Crystal; Symmetry; System; Functional; Result; lab value
orthorhombic ZrNiSb; Pnma; temperature: 1600; PET-MAD, by classical dynamics; linear thermal expansivity α averaged over 300–1600 K in MD with a foundation potential 19.8 ×10⁻⁶ K⁻¹; -
orthorhombic lanthanum rhodate; -; -; HSE; average volume per atom 12.4 Å^3/atom; volume 12.43 Å³/atom (294 K, diffraction)